Calculated properties

Zn incorporated on the Mg sublattice (Zn_Mg) in triclinic MgPb₂SnS₄ (P1̄, no. 2) (1 out of 4) was studied in r2SCAN meta-GGA (remark: doubtful: the result may have an error that comes from the set-up or the analysis), where its average bond length at the dopant site (6 nearest neighbors) equals 2.785 Å.
Within r2SCAN meta-GGA, Lu2Cu2SrPbSe6 (Amm2) is found to have a highest zone-center phonon frequency of the computed cell of 188.0 cm-1 and a LuCuPbSe₃–LuCuSrSe₃ mixing energy (Cmcm endmembers as reference) of -0.351 meV atom⁻¹.
orthorhombic In₅AlAs₃Sb₃ (Amm2, no. 38) was studied in SOGGA11, where its DOS within ~0.4 eV of E_F equals 0.346 states/eV per atom.
A neutral Ca vacancy in a sheet of CaO4Cl2 (28-atom cell, from the pure elements) was studied in DFT-LDA (remark: doubtful: it includes the strain energy of another functional's geometry), where its defect formation energy equals 8.83 eV.
Within HSE06 hybrid DFT, orthorhombic AuAl(010) (Pnma, no. 62) (film 7.0 angstroms in thickness) (remark: doubtful: it includes the strain energy of another functional's geometry) is found to have a surface energy γ of 1.17 J m⁻².
Sb incorporated on the Sn sublattice (Sb_Sn) (next to 6 Se) in monoclinic Sn₂Ge₃SSe₄ (Cm, no. 8) (1 out of 6) was studied in WC (remark: doubtful: it includes the strain energy of another functional's geometry), where its substitutional energy equals 0.91 eV.
The (100) surface of MgTl2SiSe4 (I-42m) (7.9 Å film) was studied in DFT (PBEsol), where its calculated direct band gap equals 1.156 eV.
Within HSE06 hybrid DFT, monoclinic CaMgTaN₃(100) (P2₁/m, no. 11) (film 11.5 angstroms in thickness) is found to have a mean nearest-neighbour distance of 2.072 Å, a distance between the top and bottom atomic planes of the slab of 10.51 Å and a closest atom–atom distance of 1.821 Å.
Within v2-sregTM, a neutral Ir vacancy in Y3Ir2Pd (Cmmm) (24-atom cell) is found to have a DOS within ~0.4 eV of E_F of 0.503 states/eV per atom.
Within r2SCAN meta-GGA, cubic ordered Mg₀.₅Zn₀.₅Sc(110) (Fm3̄m, no. 225) (film 9.7 angstroms in thickness) is found to have a work function φ of 3.89 eV.
Within r2SCAN+SOC, the neutral Ru vacancy (V_Ru) (site 3 of 4) in tetragonal Ru₄IrNiAl₆ (P4mm, no. 99) (supercell size: 48 atoms, reference: pure elements) (remark: doubtful: it includes the strain energy of another functional's geometry) is found to have a defect formation energy of 1.55 eV.
Within mBEEF, tetragonal HfNi₂Cu(100) (I4/mmm, no. 139) (film 7.5 angstroms in thickness) (remark: doubtful: it includes the strain energy of another functional's geometry) is found to have a surface energy γ of 2.17 J m⁻².
Sr2NiPdIn2 (Pmn21) was studied in HSE06 hybrid DFT, where its calculated band gap E_g equals 0.00 eV.
Within MACE-MPA-0 (machine-learned potential), hexagonal NbAuAl (P6₃/mmc, no. 194) is found to have a C44 of 64.07 GPa, a ν_H of 0.339, a longitudinal wave speed c_L in a polycrystal of 4.592 km/s, a polycrystalline transverse sound velocity of 2.265 km/s and a Debye characteristic temperature from elastic data of 295.6 K.
The (11-20) surface of YInSn (P3m1) (4.6 Å film) was studied in vdW-DF-cx, where its work function φ equals 4.02 eV.
orthorhombic ScInZnSe₃ (Cmcm, no. 63) was studied in HSE06 hybrid DFT, where its calculated widest DOS gap near the Fermi level E_F equals 1.814 eV and its calculated energy separation between the highest filled and lowest empty states equals 1.814 eV.
hexagonal Fe₃Pt (P6₃/mmc, no. 194) was studied in DFT (PBEsol), where its ΔH_f equals -0.02 eV atom⁻¹.
The neutral Te vacancy (V_Te) (site 4 of 4) in trigonal ZrPtSe₂Te₂ (P3m1, no. 156) (supercell size: 36 atoms, reference: pure elements) was studied in OFR2 (remark: doubtful: it includes the strain energy of another functional's geometry), where its defect formation energy equals 1.70 eV.
A neutral Rb vacancy (7-fold site) in Rb3LuP2O8 (P-3m1) (42-atom cell, from the pure elements) was studied in MACE-MPA-0 (machine-learned potential), where its defect formation energy equals 2.48 eV.
Within r2SCAN meta-GGA, hexagonal CaAu₂In(101̄0) (P6₃/mmc, no. 194) (film 12.2 angstroms in thickness) is found to have a work function φ of 3.48 eV.
cubic LiCaCoH₆(110) (F4̄3m, no. 216) (film 7.1 angstroms in thickness) was studied in HSEsol, where its IP equals 6.67 eV.
Within HSE06 hybrid DFT, the (100) surface of Sc5SiSe4 (I4/m) (17.1 Å film) (remark: doubtful: it includes the strain energy of another functional's geometry) is found to have a surface energy γ of 0.89 J m⁻².
orthorhombic CdHgSSe(100) (Pmn2₁, no. 31) (film 8.5 angstroms in thickness) was studied in HSE06 hybrid DFT, where its calculated direct band gap equals 2.027 eV.
monoclinic NiWO₄ (P2/c, no. 13) was studied in BLYP+U+SOC (remark: not the ground state), where its calculated widest DOS gap near the Fermi level E_F equals 2.196 eV and its calculated energy separation between the highest filled and lowest empty states equals 2.196 eV. In experiments on NiWO4 (P2/c), the band gap is 2.97 eV (wolframite).
Within HSE06 hybrid DFT, the neutral Bi self-interstitial (Biᵢ) in tetragonal CsMg₄SbBi₂ (P4/mmm, no. 123) (32 atoms per supercell) is found to have a calculated energy separation between the highest filled and lowest empty states of 0.000 eV.
Within PET-OMat-S (machine-learned potential), MnRhNiAl (F-43m) is found to have a wavenumber of the lowest-lying optical phonon at the Brillouin zone centre (negative if imaginary) of 177.4 cm-1.
Within MACE-MPA-0 (machine-learned potential), cubic LiTl (Pm3̄m, no. 221) is found to have a V/N of 21.0 Å3/atom. When it is measured, the volume is 20.32 Å³/atom (diffraction).
triclinic ZnCdSn₂As₄ (P1, no. 1) was studied in MACE-MPA-0 (machine-learned potential), where its Debye characteristic temperature from elastic data equals 208.2 K.
Within DFT (PBEsol), tetragonal B₅N₄P (I4̄m2, no. 119) is found to have a V/N of 6.9 Å3/atom.
monoclinic W₂ReS₄Se₂ (Cm, no. 8) was studied in PET-OMAD-S (machine-learned potential) (remark: doubtful: it includes the strain energy of another functional's geometry), where its ΔH_f equals -0.64 eV atom⁻¹.
Mo incorporated on the Cr sublattice (Mo_Cr) in tetragonal V₄CrMn₃ (P4/mmm, no. 123) (1 out of 4) was studied in DFT (PBEsol), where its substitutional energy equals 0.39 eV.
Within HSE06 hybrid DFT, the (010) surface of PtAuAg2 (C2/m) (7.1 Å film) is found to have a calculated band gap E_g of 0.00 eV.